We ran DFT-PBEsol on CdMnTe2 (Cm) and found that its formation energy is -0.14 eV/atom.

When BeLiAs (P4/nmm, no. 129) is calculated with DFT-PBE, the volume is 14.5 Å³/atom. Measurements on BeLiAs (P4/nmm) find a volume of 14.57 Å³/atom (diffraction).

We ran vdW-DF-cx on rock-salt yttrium monoselenide (at a pressure of 3 GPa) and found that its volume is 22.7 Å³/atom. Experiment gives YSe (Fm-3m) at ambient pressure a volume of 23.19 Å³/atom (diffraction).

When silicon dioxide (C2/c, no. 15) is calculated with DFT-PBEsol (remark: without LO-TO splitting), the highest zone-center phonon frequency is 1237 cm-1. When SiO2 (P42/mnm) is measured, the highest zone-centre phonon is 966.2 cm⁻¹ (Raman).

When Sn$_2$SiGeO$_8$ (Cmmm, no. 65) is calculated with DFT-r2SCAN, the hole mass (harmonic mean over directions) is 1.402 m_e.

When FeSr$_2$TeO$_6$ (I4/m, no. 87) is calculated with DFT-HSE06, the net magnetic moment is 0.41 μB/atom.

When Al$_8$CuAg$_3$ (C222, no. 21) ((001) plane strained biaxially by +1.6%, remaining dimensions unchanged) is calculated with DFT-r2SCAN, the mean in-plane stress, positive in tension is 3.185 GPa.

We ran r2SCAN+D3(BJ) on rock-salt barium selenide (-0.75% (001) biaxial strain) and found that its volume is 35.9 Å³/atom. As measured, unstrained BaSe (Fm-3m) has a volume of 35.94 Å³/atom (diffraction).

When spinel cadmium chromium sulfide (Fd-3m, no. 227) (+1.5% (001) biaxial strain) is calculated with PET-OMat-S (machine-learned potential) (remark: without LO-TO splitting), the highest zone-center phonon frequency is 364 cm-1. Measurements on unstrained CdCr2S4 (cubic spinel, Fd-3m) find a highest zone-centre phonon of 396 cm⁻¹ (single crystal, Raman scattering).

When InBSbAs (R3m, no. 160) is calculated with PET-MAD-S 1.6 (machine-learned potential), the elastic constant C11 is 135.7 GPa, the elastic constant C12 is 56.96 GPa, the elastic constant C13 is 7.50 GPa, the elastic constant C33 is 66.39 GPa and the elastic constant C44 is -4.83 GPa.

We ran rev-vdW-DF2 on LiAuTaCl6 (R3) (-3% uniaxial strain along [1-100], other dimensions held) and found that its mean distance to the nearest neighbour is 2.416 Å, its shortest distance from Au to its first shell of neighbours is 2.456 Å and its longest distance from Au to its first shell of neighbours is 2.506 Å.

We ran SevenNet-0 (machine-learned potential) on GeSi$_3$ (Imm2, no. 44) and found that its volume is 21.3 Å³/atom.